{"formula": "PtTe", "sg": "R-3m, rhombohedral", "case": "(0001)-plane biaxial strain: -0.8%", "xc": "HSE06+D3(BJ)", "theoretical bandgap energy [eV]": 0.00, "measured": "unstrained PtTe (R-3m): band gap = 0 eV (a metal, no gap)"}